First-principles data

When Be4B (P4/nmm) is calculated with PBEsol, the mean atomic volume is 7.8 Å^3/atom. Experimentally, it has a volume of 8.00 Å³/atom (diffraction).
We ran r²SCAN on rhombohedral In3Te (R-3m, #166) and found that its mean atomic volume is 29.5 Å^3/atom.
When tetragonal Ni5PdFe2 (I4/mmm, #139) is calculated with PBEsol, the mean atomic volume is 11.2 Å^3/atom.
We ran r²SCAN on CuGa2AsSe2 (Cmc21) and found that its mean atomic volume is 22.5 Å^3/atom.
When tetragonal Pb2SnSSe2 (I4/mmm, #139) is calculated with r²SCAN, the mean atomic volume is 28.0 Å^3/atom.
When hexagonal In7Ag (P-6m2, #187) is calculated with HSE06, the mean atomic volume is 25.6 Å^3/atom.
When FeNi2O4 (Fd-3m) is calculated with PBEsol (remark: doubtful), the mean atomic volume is 9.1 Å^3/atom.
We ran r²SCAN on tetragonal Ta4CoP (P4/mcc, #124) and found that its mean atomic volume is 15.4 Å^3/atom.